Calculated properties

Cl2 F1 Y1 (C2/c) by r²SCAN → static dielectric constant κ 10.2
SnC (P42/mnm) by GGA-PBEsol (remark: doubtful) → static dielectric constant κ 13.1
lead sesquioxide (P2₁/c), +3% uniaxial strain along [100], other dimensions held by GGA-PBEsol (remark: doubtful) → static dielectric constant κ 31.5; vs measured: unstrained Pb2O3 (P21/c): static permittivity 15 (powder, 300 K, dielectric measurement)
TaNbSb2O10 (Amm2) by r²SCAN → static dielectric constant κ 11.4
quartz-type germania, +3% biaxial strain in the (0001) plane, other dimensions held by r²SCAN → static dielectric constant κ 5.8; vs measured: unstrained GeO2 (P42/mnm): static permittivity 14.5 (single crystal, in the basal plane, infrared reflectance)
I1 K1 O6 Sr2 (R3̄) by r²SCAN → static dielectric constant κ 9.9
potassium niobate (Amm2), +2.25% shear strain between [001] and [100] by r²SCAN → static dielectric constant κ 49.1; vs measured: unstrained KNbO3 (Amm2): static permittivity 700 (293 K, approximate value)
HfGeO4 (I41/a) by r2SCAN+D3(BJ)-ATM → static dielectric constant κ 16.1
magnesium antimonate (P3̄1m) by GGA-PBEsol → static dielectric constant κ 10.5
Ca1 H1 Sb1 Zn1 (P3m1) by r²SCAN → static dielectric constant κ 20.8
Ca5 O6 Sr1 (C2/m) by GGA-PBEsol → static dielectric constant κ 17.4
Ba5 S1 Se4 (Immm), +2.4% uniaxial strain along [010], other dimensions held by GGA-PBEsol → static dielectric constant κ 15.6
MgHfO3 (C2/m) by r²SCAN → static dielectric constant κ 16.6
Ga6 In1 P7 (R3m) by GGA-PBEsol (remark: doubtful) → static dielectric constant κ 13.0
Li2 Rb2 Te4 Zr1 (C222) by r²SCAN → static dielectric constant κ 8.8
Ag2 Si1 Te4 Zn1 (I4̄) by r²SCAN (remark: doubtful) → static dielectric constant κ 11.3
Ca1 Cs1 P1 (P4/nmm), -0.5% biaxial strain in the (001) plane by GGA-PBEsol → static dielectric constant κ 12.7
MgTe (F-43m) by LDA → static dielectric constant κ 7.9; vs measured: MgTe (β, wurtzite, P63mc): static permittivity 6.1
HgP2 (Pna21), +0.75% uniaxial strain along [001] by r²SCAN → static dielectric constant κ 15.5
La4 Na2 O1 S11 Ta2 (P1), at 4.5 GPa by r²SCAN → static dielectric constant κ 24.1
LiNbO3-type zinc metastannate (R3c) by r2SCAN+D3(BJ) → static dielectric constant κ 15.3
Cd1 Mg1 S1 Se1 (P3m1) by r2SCAN+D3(BJ) → static dielectric constant κ 7.6
Rb2OsO2F4 (C2/m) by r²SCAN → static dielectric constant κ 7.3
Cu1 F1 S1 Sr1 (P4/nmm) by r²SCAN → static dielectric constant κ 12.5
CdGe2ZnO4 (Pm) by GGA-PBEsol → static dielectric constant κ 14.8
AgZn2I5 (P1), at 4.5 GPa by r²SCAN → static dielectric constant κ 8.3
Ba2 Ga1 Nb1 O6 (Fm3̄m) by GGA-PBEsol → static dielectric constant κ 32.0
Mg1 O5 Zn4 (I4̄) by r2SCAN+D3(BJ)-ATM → static dielectric constant κ 8.1
Ag1 Cl6 Na1 Sr2 (R3) by r²SCAN → static dielectric constant κ 6.4
Br2 I1 K1 (P6₃/mmc) by r²SCAN → static dielectric constant κ 5.8
BaTiN2 (I-42d), at 20 GPa by r²SCAN → static dielectric constant κ 16.5
Al3 Ga1 In1 N5 (Imm2) by GGA-PBEsol → static dielectric constant κ 9.9